Calculations on tetragonal ordered Ba0.5Sr0.5Si2 (100) [I-4m2, no. 119] (9.0 Å thick layer) with PBE+D3(BJ) (remark: doubtful: it includes the strain energy of another functional's geometry) yield a surface energy of 1.0 J/m².
With r²SCAN+rVV10, we obtain for orthorhombic C1 N2 Nb2 Ta1 (010) [Immm, no. 71] (4.4 Å thick layer) a work function of 3.1 eV.
Calculations on trigonal Al1 C1 Ta1 Ti1 [P-3m1, no. 164] with optB88-vdW yield a density of states within about 0.4 eV of the Fermi level of 0.315 states/eV per atom.
With PBE, we obtain for a neutral missing titanium atom (V(Ti)) in orthorhombic ordered Zr0.5Ti0.5O2 [Pmc21, no. 26] (simulation box of 24 atoms) a calculated widest gap near the Fermi level of 2.220 eV and a calculated gap between filled and empty levels of 0.669 eV. As measured, undoped Zr0.5Ti0.5O2 (alloy, Pbcn) has a band gap of 3.65 eV (diffuse reflectance at room temperature).
Calculations on rock salt MgSe (001) [Fm-3m, no. 225] (10.9 Å thick layer) with PBEsol yield a surface energy of 0.4 J/m².
Calculations on substitutional sulfur on the nitrogen site (S(N)) (next to 4 Ga) in trigonal Al1 Ga2 N3 [P3m1, no. 156] (biaxially strained by +4.5% in the (0001) plane ({111} in cubic notation), substituted fraction 1/12) with PBE (remark: doubtful: it includes the strain energy of another functional's geometry) yield a substitution energy of 1.6 eV.
Calculations on trigonal Ga1 Ge2 Sb1 Te5 [P3m1, no. 156] with LDA yield a formation energy of -0.1 eV per atom.
With PBEsol, we obtain for KAgCu6O4 [R-3m] (remark: doubtful) a mean distance from K to its 2 nearest neighbours of 2.427 Å.
With rVV10, we obtain for a 2D sheet of 1T-HfSe2 (4 monolayers) an ionization energy of 5.7 eV.
With PBE, we obtain for Ga3Al2P3As2 [Cm] a formation energy of -0.5 eV per atom.
Calculations on neutral hydrogen at an interstitial site (H(i)) in trigonal ordered Ge0.25Si0.75 [P3m1, no. 156] (in the silicon-rich limit, using a cell of 48 atoms) with r2SCAN (remark: doubtful: it includes the strain energy of another functional's geometry) yield a formation energy of 1.8 eV.
Calculations on a film with its surfaces parallel to the (001) planes of Cr (t ≈ 10 Å, outermost Cr atoms replaced with Ni) with r2SCAN (remark: doubtful) yield a work function of 4.2 eV.
With PBEsol, we obtain for a substitutional lithium dopant (Li(Cu)) in Cu (1 out of 27) a substitution energy of -0.1 eV.
Calculations on a neutral missing niobium atom (V(Nb)) in trigonal Nb1 Si2 [P3212, no. 153] (in the niobium-rich limit, using a cell of 27 atoms) with PBE (remark: doubtful: it includes the strain energy of another functional's geometry) yield a formation energy of 3.8 eV.
With r²SCAN+SOC, we obtain for substitutional gold on the platinum site (Au(Pt)) in tetragonal Al2 Ni1 Pt1 [I4/mmm, no. 139] (1 out of 8) a density of states within about 0.4 eV of the Fermi level of 0.382 states/eV per atom.
With rSCAN, we obtain for substitutional selenium on the arsenic site (Se(As)) in CuAu-ordered Ga0.5Al0.5As (1 out of 16) (remark: doubtful: it includes the strain energy of another functional's geometry) a substitution energy of 0.7 eV.